First-principles data

We ran PBE+D3 on a sheet of InTe (R3m) (3 layers) and found that its calculated electronic band gap is 0.75 eV. As measured, InTe (P63/mmc) has a band gap of 1.8 eV (film, 2 layers, scanning tunnelling spectroscopy).

We ran PBEsol on a (110)-oriented surface of cubic GaN (11.1 Å thick film) and found that its avg. NN distance rNN is 1.913 Å, its extent of the slab's atomic coordinates along the surface normal is 9.606 Å and its shortest interatomic distance d_min is 1.844 Å.

When Ba2HfO12Sr2Zr3 (P-1) is calculated with MACE-MPA-0+D3(BJ) (machine-learned potential), the atomic volume is 14.5 Å³ per atom.

We ran r²SCAN on Ga substituting for Cd in Zn3CdTe2Se2 (Cmm2) (1 in 4) (remark: doubtful: two programs disagree under PBEsol) and found that its average nearest-neighbor distance at the 4-coordinate dopant site is 2.655 Å.

We ran r²SCAN on the (11-20) surface of MgO2 (R-3m) (6.3 Å film) and found that its conduction band minimum below the vacuum level is 2.00 eV.

When an O substitutional on B in alpha-B2Mo (P6/mmm) (1 out of 16) is calculated with LDA (remark: doubtful: it includes the strain energy of another functional's geometry), the substitution energy E_sub is 1.03 eV.

When AsNbPTa (Imm2) is calculated with rev-vdW-DF2, the density of electronic states g(E) within roughly 0.2 eV on either side of the Fermi level is 0.147 states/eV per atom.

When MgO6Sb2 (P4_2/mnm) is calculated with PET-OMat-S+D3(BJ) (machine-learned potential), the atomic volume is 11.4 Å³ per atom. Measurements on it find a volume of 10.97 Å³/atom (diffraction).

We ran PBE+D3 on a two-dimensional crystal of Bi4SeTe5 (P2/m) (2-layer) and found that its ionization energy is 4.95 eV.

When a neutral Se monovacancy (site 1 of 3) in nevskite (BiSe) (supercell size: 36 atoms) is calculated with HSE06, the calculated HOMO-LUMO energy gap ΔEHL is 0.103 eV.

When a neutral Ti-on-Sr antisite defect in cubic perovskite O3SrTi (supercell size: 35 atoms) is calculated with PBE (remark: doubtful: the moment doesn't fit the electron count, so bands are partly filled on this k-mesh), the total spin magnetic moment of the cell is 1.82 μB and the maximum local spin moment is 1.537 μB.

When a neutral Ca monovacancy in CaO4Pd3 (Pm-3n) (pure-element reservoirs, 32-atom supercell) is calculated with PBEsol, the formation energy E_f is 6.34 eV.